Simulation summary

When the Bi_Sn defect (next to 6 Se) in trigonal Sn₂Ge₂S₃Se₅ in P3m1 (sublattice concentration 1/6) is calculated with SevenNet-l3i5+D3(BJ) (machine-learned potential), the energy of substitution is 0.72 eV.
We ran r2SCAN on Nb8Co in I4/mmm and found that its N(E) within ~0.2 eV of EF is 0.886 states/eV per atom, its GH is 48.09 GPa, its VRH-averaged elastic modulus E is 132.7 GPa, its elastic stiffness coefficient c11 is 276.7 GPa, its elastic stiffness coefficient c12 is 146.7 GPa and its elastic stiffness coefficient c13 is 134.3 GPa.
When the Ga_Ge defect (site 3 of 3) in orthorhombic Ca₅Ge₃O in Fmmm (sublattice concentration 1/12) is calculated with HSE06 (remark: doubtful: it includes the strain energy of another functional's geometry), the energy of substitution is 0.22 eV.
We ran r2SCAN on a (112̄0)-oriented surface of trigonal V₂SnO₆ (vanadium tin oxide) in P3̄1m (d_slab = 7.3 Å) and found that its CBM depth below vacuum is 5.43 eV.
We ran PET-MAD-S 1.6 (machine-learned potential) on orthorhombic Cu₅Ge (copper germanide) in Cmmm and found that its average volume per atom is 12.1 A^3/atom.
We ran r2SCAN on the neutral Al_Mg defect (10-fold site) in tetragonal intermetallic BaMg₈Al₄ in I4/mmm (52-atom supercell, elemental reference states) and found that its formation energy is -0.02 eV.
We ran AM05 on triclinic Rb₈Ag₄As₄SeS₁₅ in P1 and found that its computed largest energy gap near the Fermi level is 1.542 eV and its computed energy gap between occupied and unoccupied states is 1.542 eV.
When monoclinic Zr₂TiC₂ (zirconium titanium carbide) in C2/m is calculated with PET-OMat-S (machine-learned potential), the average volume per atom is 14.6 A^3/atom.
When monoclinic NaSbS2 in C2/c is calculated with PET-OMAD-S+D3(BJ) (machine-learned potential), the average volume per atom is 21.5 A^3/atom. Experimentally, NaSbS2 (P-1) has a volume of 23.95 Å³/atom (diffraction).
We ran optB88-vdW on Ca5Au4Ge in P4/mmm (remark: doubtful: it includes the strain energy of another functional's geometry) and found that its formation enthalpy is -0.84 eV per atom.
We ran HSE06 on a (100)-oriented surface of monoclinic intermetallic V₈Mo₃ in C2/m (d_slab = 10.7 Å) and found that its computed band gap is 0.00 eV.
When the neutral V_As defect (site 2 of 4) in monoclinic Ga₆NPAs₄ in Cm (36-atom supercell, elemental reference states) is calculated with LDA (remark: doubtful: it includes the strain energy of another functional's geometry), the formation energy is 2.49 eV.
When a (100)-oriented surface of orthorhombic intermetallic V₂WCr₃ in Cmmm (d_slab = 8.3 Å) is calculated with HSE06, the computed band gap is 0.00 eV.
When triclinic Rb₂Pt₄Se₃S₃ in P1 is calculated with r²SCANh, the computed band gap is 1.81 eV.
When a (100)-oriented surface of tetragonal BaCuSi (barium copper silicide) in P4/nmm (d_slab = 8.3 Å) is calculated with r²SCAN+SOC (remark: doubtful: it includes the strain energy of another functional's geometry), the surface energy is 0.73 J/m².
We ran r2SCAN on the Se_P defect (site 4 of 6) in triclinic In₆AlP₆As in P1 (sublattice concentration 1/12) (remark: doubtful) and found that its energy of substitution is 0.46 eV.
When orthorhombic intermetallic BaAg₂Zn₂ in Fmmm is calculated with HSE06, the computed band gap is 0.00 eV.
We ran r2SCAN on the Mn_Cu defect (site 1 of 3) in rhombohedral intermetallic CoCu₅Sn₆ in R3̄ (sublattice concentration 1/20) and found that its lattice constant a is 7.089 Å, its unit-cell edge length c is 15.15 Å, its mean dopant–neighbour distance over the 8 closest atoms is 2.684 Å and its per-atom volume change ΔV/V0 is 0.592 %.
When the (010) surface of MgCd4Se2Te3 in Cm (6.7 Å film) is calculated with r2SCAN, the surface energy is 0.34 J/m².
We ran r2SCAN on the (110) surface of TiRu2Ge in Fm-3m (6.4 Å film) and found that its work function φ is 4.36 eV.
When the Ti_Mo defect in orthorhombic intermetallic Hf₂MoZn₂ in Cmmm (sublattice concentration 1/7) is calculated with r2SCAN, the N(E) within ~0.4 eV of EF is 0.719 states/eV per atom.
We ran r²SCAN+rVV10 on a sheet of MgV2O2F8 in C2/m (1 layer) and found that its formation enthalpy is -3.12 eV per atom.
When the (0001) surface of MgCoO3 in R-3 (9.0 Å film) is calculated with HSE03, the CBM depth below vacuum is 6.87 eV.
When Hf substituting for Nb in NbPtSi in Pnma (1 in 8) is calculated with PET-OMAD-S (machine-learned potential), the energy of substitution is -0.93 eV.